Computed values

According to rev-vdW-DF2, LaFCl2 [P63/mmc, no. 194] ((0001) in-plane biaxial strain of -0.8%) has a cell volume per atom of 23.8 Å³/atom.
At the HSE06 level, rock-salt HfN [Fm-3m] (+2.4% uniaxial strain along [111]) shows a cell volume per atom of 11.7 Å³/atom. Measurements on unstrained HfN (Fm-3m) find a volume of 11.53 Å³/atom (diffraction).
At the PBEsol level, palladium silicide (Pd2Si) [P-62m, no. 189] shows a cell volume per atom of 13.9 Å³/atom. When Pd2Si (P-62m) is measured, the volume is 13.94 Å³/atom (diffraction).
According to MACE-MPA-0 (machine-learned potential), Ru3Ge [P63/mmc] has a cell volume per atom of 14.1 Å³/atom.